With DFT (PBEsol), we obtain for BaAu2Si in P63/mmc, No. 194 a volume of 23.9 Å³ per atom.

Calculations on Mg2GeTe4 in I-42m with SevenNet-l3i5+D3(BJ) (machine-learned potential) (remark: doubtful: it relaxed to a cell whose proportions differ from the given one's by over 8%) yield a volume of 33.2 Å³ per atom.

With DFT (r2SCAN), we obtain for Cs2KAsF6 in Fm-3m, No. 225 a volume of 19.6 Å³ per atom.

With DFT (r2SCAN), we obtain for pyrite-type GeN2 a volume of 8.6 Å³ per atom.

With optB88-vdW, we obtain for W2Ru5Cu in Amm2 a volume of 14.1 Å³ per atom.

Experimentally, unstrained C3H5N9 (P-1) has a volume of 9.92 Å³/atom (150 K, diffraction). With HSE06+D3, we obtain for C3H5N9 in P-1, No. 2 (+3% biaxial strain in the (001) plane) a volume of 10.2 Å³ per atom.

With DFT (r2SCAN), we obtain for InAlSb2 in R3m, No. 160 (-1% biaxial strain in the (0001) plane) a volume of 31.8 Å³ per atom.

With DFT (PBEsol), we obtain for HgZnSTe in R3m, No. 160 a volume of 26.6 Å³ per atom.

Calculations on MnFe8Ni3 in Pmmm, No. 47 with hybrid DFT (HSE06) (remark: doubtful) yield a volume of 12.5 Å³ per atom.

Experiment gives unstrained C4H4N8O2 (P21/c) a volume of 10.03 Å³/atom (153 K, diffraction). With rVV10, we obtain for C4H4N8O2 in P21/c (-2.4% uniaxial strain along [001]) a volume of 9.9 Å³ per atom.

Measurements on C11H7N (P21) find a volume of 10.20 Å³/atom (100 K, diffraction). With r2SCAN+D3(BJ)-ATM, we obtain for C11H7N in P21 a volume of 10.0 Å³ per atom.

With DFT (PBEsol), we obtain for TlGaF6 in R-3, No. 148 a volume of 13.6 Å³ per atom.

With SevenNet-0 (machine-learned potential), we obtain for Pt3Ir2Al in Cmmm, No. 65 a volume of 14.8 Å³ per atom.

With MACE-MPA-0 (machine-learned potential), we obtain for Sc3Ru2Fe in P4/mmm (at 12 GPa) a volume of 15.2 Å³ per atom.

Calculations on Sn5S2Se2Te in R3m, No. 160 (+1.6% biaxial strain in the (10-10) plane) with GAM yield a volume of 33.7 Å³ per atom.

Calculations on Mo2W2S7Te in P3m1 (+1.6% uniaxial strain along [11-20]) with rev-vdW-DF2 yield a volume of 19.0 Å³ per atom.

With DFT (r2SCAN), we obtain for TaNbRu2Co4 in Pmm2 a volume of 12.7 Å³ per atom.

With MACE-MPA-0 (machine-learned potential), we obtain for Ta3ZnN in Cmcm, No. 63 a volume of 14.1 Å³ per atom.

Calculations on Mo8Cr in I4/mmm, No. 139 (-2% biaxial strain in the (001) plane) with r2SCAN+rVV10 yield a volume of 14.7 Å³ per atom.

With DFT (r2SCAN), we obtain for SrMg2InGe in I4mm a volume of 25.4 Å³ per atom.

Experiment gives Ba3V2O8 (R-3m) a volume of 15.79 Å³/atom (diffraction). Calculations on barium orthovanadate in R-3m, No. 166 with DFT (r2SCAN) yield a volume of 15.9 Å³ per atom.

With PET-MAD-S 1.6 (machine-learned potential), we obtain for Ca2TiRh3 in R-3m, No. 166 (+1.2% biaxial strain in the (11-20) plane) a volume of 18.5 Å³ per atom.

Calculations on Ni3C2 in P4/mbm (at 6 GPa) with mBEEF yield a volume of 8.6 Å³ per atom.

Measurements on BaPbO3 (C2/m) find a volume of 15.47 Å³/atom (diffraction). Calculations on cubic BaPbO3 in Pm-3m with MS-B86bl yield a volume of 16.4 Å³ per atom.